DFT results

Formula, Space group, Case, Method, Remark, Result, experiment
ZrPd3, Pm-3m, lattice fixed to that of TiPd3, DFT (PBEsol), without LO-TO splitting, highest-frequency Γ mode without LO–TO splitting 245 1/cm, -
Sr2Rh3Sn, R-3m, -, DFT (PBEsol), without LO-TO splitting, highest-frequency Γ mode without LO–TO splitting 237 1/cm, -
LaNi2Ga2, I4/mmm, -, MACE-MPA-0 (machine-learned potential), without LO-TO splitting, highest-frequency Γ mode without LO–TO splitting 195 1/cm, -
Cs2BaCaZnSe4, Cm, "+3% (010) biaxial strain, out-of-plane dimension fixed", DFT (r2SCAN), without LO-TO splitting, highest-frequency Γ mode without LO–TO splitting 251 1/cm, -
LaHTe2, P2_1/m, -, BLYP, -, conduction-band effective mass 1.33 m₀, -
MgB2C2, Pnnm, 15 GPa, DFT (r2SCAN), without LO-TO splitting, highest-frequency Γ mode without LO–TO splitting 1225 1/cm, -
CdZn4SeTe4, R3m, under biaxial strain of -2.4% in the (10-10) plane, hybrid DFT (HSE06), without LO-TO splitting, highest-frequency Γ mode without LO–TO splitting 229 1/cm, -
La3ScS, Pm-3m, -, PET-OMat-S (machine-learned potential), -, frequency of the lowest Γ-point optical mode (negative values denote imaginary frequencies) 59.93 1/cm, -
Au3PSSe3, Cm, -, DFT (r2SCAN), without LO-TO splitting, highest-frequency Γ mode without LO–TO splitting 432 1/cm, -
pyrite-type GeN2, Pa-3, -, DFT (r2SCAN), -, "frequency of the lowest Γ-point optical mode (negative values denote imaginary frequencies) 226.9 1/cm; orientationally averaged electronic relative permittivity ε_r,∞ 6.699; orientationally averaged refractive index in the long-wavelength limit 2.588; n_e − n_o 0.000", -
Mg2Rh6C, Fm-3m, -, DFT (PBEsol), -, electrical resistivity at 300 K 14.0 uOhm cm, -
Sc3In3BN7, R3m, -, MACE-MPA-0 (machine-learned potential), -, formation energy -0.44 eV/atom, -
Hg2MgZn3S6, Cm, +2.25% shear strain between [001] and [010], DFT (PBEsol), without LO-TO splitting, highest-frequency Γ mode without LO–TO splitting 356 1/cm, -
LaH2Br, R-3m, 3 GPa, HSE06+D3, -, calculated VBM–CBM gap 3.23 eV, -
TiNbRu2, Fm-3m, -, optB88-vdW, doubtful, density of electronic states g(E) within roughly 0.2 eV on either side of the Fermi level 0.948 states/eV per atom, -
FrCs3Br4, Cmmm, -, hybrid DFT (HSE06), -, V/N 50.4 A^3/atom, -
CuSnAsTe, R3m, -, LAK, -, density of electronic states g(E) within roughly 0.2 eV on either side of the Fermi level 0.169 states/eV per atom; mean magnitude of the group velocity on the Fermi surface 4.171 10⁵ m/s, -
ZrMo2O8, Pmn2_1, [001] axis strained uniaxially by +1%, DFT (r2SCAN), -, V/N 18.2 A^3/atom, unstrained ZrMo2O8 (Pmn21): volume 17.87 Å³/atom (diffraction)
α-cristobalite GeO2, P41212, +2% biaxial strain in the (110) plane, DFT (r2SCAN), -, static dielectric constant κ 5.2, "unstrained GeO2 (P42/mnm): static permittivity 14.5 (single crystal, in the basal plane, infrared reflectance)"
PtAg2Cu3, P2/m, -, optB86b-vdW, -, formation energy 0.00 eV/atom, -
CaAlF6, Fm-3m, -, HSEsol, -, V/N 16.1 A^3/atom, -
BaZrO3, R-3, -, r2SCAN+D3(BJ), -, calculated VBM–CBM gap 4.95 eV, "BaZrO3 (perovskite, Pm-3m): band gap 5.0 eV (powder, optical spectroscopy)"
CuZn5, R32, -, DFT (r2SCAN), -, V/N 13.4 A^3/atom, -
PbSiGe6, I-4, under biaxial strain of +2% in the (001) plane, PET-OMAD-S (machine-learned potential), -, frequency of the lowest Γ-point optical mode (negative values denote imaginary frequencies) 55.40 1/cm, -
Pd3Al2, I4/mmm, -, PET-OMAD-S (machine-learned potential), -, B_0 159 GPa, -
Sc2GeSnO6, R3, -, DFT (r2SCAN), -, conduction-band effective mass 0.78 m₀, -
BaNi3, R-3m, [0001] axis strained uniaxially by +1%, DFT (PBEsol), -, density of electronic states g(E) within roughly 0.2 eV on either side of the Fermi level 0.937 states/eV per atom; mean magnitude of the group velocity on the Fermi surface 2.724 10⁵ m/s; total energy per atom referenced to zero strain 0.737 meV atom⁻¹; stress along the uniaxial loading direction (positive for tension) 1.246 GPa, -
KRbBi2S4, C2, -, hybrid DFT (HSE06), -, average distance from the K site to its 6 nearest neighbors 3.318 angstrom, -
ZrSe3, P2_1/m, [010] axis strained uniaxially by -1%, GFN1-xTB (tight binding), doubtful: the gap is so narrow that the bands may be crossed or inverted, calculated VBM–CBM gap 0.02 eV, "unstrained ZrSe3 (ZrSe3 type, P21/m): optical gap 1.2 eV (optical absorption)"
SrCuSeF, P4/nmm, -, MS-B86bl, -, V/N 18.7 A^3/atom, volume 18.25 Å³/atom (diffraction)
KAg2PS4, I-42m, -, DFT (PBEsol), -, frequency of the lowest Γ-point optical mode (negative values denote imaginary frequencies) 29.53 1/cm, -
Ta2Nb2Pt, Cm, "+3.6% uniaxial strain along [010], other dimensions held", hybrid DFT (HSE06), -, calculated VBM–CBM gap 0.00 eV, -